NbSi2C3 in Imm2 was studied in HSE06, where its calculated energy band gap equals 0.00 eV.
MnAlGe (manganese aluminum germanide) in Pnma was studied in HSE06, where its calculated energy band gap equals 1.72 eV. When MnAlGe (P4/nmm) is measured, the band gap is 0 eV (metallic, no gap).
Within r²SCAN+SOC, ZnCdO2 in Cm is found to have a calculated energy band gap of 0.46 eV.
the Pt5Al (10-10) surface in P-62m (4.1 Å slab) was studied in HSE06, where its calculated energy band gap equals 0.00 eV.